DFT results

Calculations on Cu2Ga2Se3S (No. 5) (under 2 GPa pressure) with evGW0@r²SCAN yield a theoretical lowest direct bandgap of 1.263 eV. When CuGaS0.5Se1.5 (alloy, I-42d) at ambient pressure is measured, the band gap is 1.87 eV (experimental value quoted from Samanta).